First-principles data

At the r²SCAN+U level, molysite (FeCl3) (R-3) shows a volume per atom of 24.7 Å3/atom. As measured, FeCl3 (R-3) has a volume of 23.04 Å³/atom (diffraction).

According to r²SCAN+U+rVV10, FeMoBr2Cl4 (C2/c, no. 15) has a volume per atom of 25.4 Å3/atom.

According to DFT-r2SCAN, Mg3Fe2H14 (P-4, no. 81) has a volume per atom of 7.0 Å3/atom.

At the DFT-PBE level, NaCoH4 (Cmcm, no. 63) shows a volume per atom of 8.1 Å3/atom.

At the DFT-r2SCAN level, PbHgF3 (I4/mmm, no. 139) shows a volume per atom of 17.0 Å3/atom.

At the DFT-HSE06 level, HgTaNbO6 (Pc, no. 7) shows a volume per atom of 12.9 Å3/atom.

According to DFT-r2SCAN, Li3Sc3Nb2C4 (R-3m, no. 166) has a volume per atom of 15.7 Å3/atom.

At the r²SCAN+U level, KMnPO4·H2O (Pmn21) shows a volume per atom of 11.5 Å3/atom.

At the DFT-r2SCAN level, CaMgSi (P-62m, no. 189) (non-spin-polarized) shows a volume per atom of 22.7 Å3/atom. Experiment gives CaMgSi (Pnma) a volume of 22.93 Å³/atom (296 K, diffraction).

At the r²SCAN+rVV10 level, Ag5(PO4)Te (P4/nmm, no. 129) shows a volume per atom of 16.0 Å3/atom.

At the r²SCAN+U level, LiCoCrO3(PO4) (P1, no. 1) shows a volume per atom of 11.5 Å3/atom.

At the DFT-PBE level, full-Heusler LuNi2Sn shows a volume per atom of 16.5 Å3/atom. In experiments on it, the volume is 15.97 Å³/atom (diffraction).

At the DFT-r2SCAN level, LuRh2B (P6222) shows a volume per atom of 15.0 Å3/atom.

At the DFT-r2SCAN level, LuYRh4B4 (F222, no. 22) shows a volume per atom of 14.1 Å3/atom.

According to r²SCAN+rVV10, Cs2Pb3S4 (Ibam, no. 72) has a volume per atom of 35.1 Å3/atom.

According to DFT-r2SCAN, Sr4MnO5 (Cmcm) has a volume per atom of 16.2 Å3/atom.

At the DFT-HSE06 level, Na2H2F3(HF2) (Cm) shows a volume per atom of 11.8 Å3/atom.

At the DFT-r2SCAN level, Na2AgBiO4 (P2/c) shows a volume per atom of 13.5 Å3/atom.

At the DFT-PBE level, cubic Ag2O shows a volume per atom of 18.6 Å3/atom. In the lab, it shows a volume of 17.98 Å³/atom (diffraction).

According to DFT-r2SCAN, NaAcO2 (C2/c, no. 15) has a volume per atom of 18.2 Å3/atom.

According to DFT-r2SCAN, KAlTiO4 (P31c, no. 159) has a volume per atom of 16.4 Å3/atom.

According to r²SCAN+rVV10, Na2Ti3Cl8 (R3m) has a volume per atom of 21.3 Å3/atom. When it is measured, the volume is 22.04 Å³/atom (diffraction).

According to DFT-PBE, Au3ZnAl3 (R3c, no. 161) has a volume per atom of 17.3 Å3/atom.

According to DFT-r2SCAN, Lu3ZnN (Pm-3m) has a volume per atom of 19.6 Å3/atom.

According to DFT-r2SCAN, NiRe2O6 (P42/mnm) has a volume per atom of 10.3 Å3/atom.

At the DFT-PBE level, RbI (Cmcm) shows a volume per atom of 48.8 Å3/atom. In the lab, RbI (Fm-3m) shows a volume of 49.21 Å³/atom (diffraction).

According to DFT-r2SCAN, B9C2N9 (P3m1, no. 156) has a volume per atom of 5.9 Å3/atom.

According to DFT-r2SCAN, TiCrB (P-62m, no. 189) (non-spin-polarized) has a volume per atom of 10.9 Å3/atom.

At the DFT-r2SCAN level, ErRh2Zn (Fm-3m, no. 225) shows a volume per atom of 16.1 Å3/atom.

According to DFT-r2SCAN, K2Ga4O7 (P-31m, no. 162) has a volume per atom of 11.9 Å3/atom.

According to DFT-r2SCAN, LiCaH3 (Imma, no. 74) has a volume per atom of 9.7 Å3/atom.

According to DFT-r2SCAN, Ta3V2WSi (Cmm2, no. 35) has a volume per atom of 15.6 Å3/atom.